C5H4Br13Cu5N (P-1): calculated and measured properties

Volume: calculated: r2SCAN+rVV10 20.79 Å³/atom | expt.: 21.34 Å³/atom (295 K, diffraction)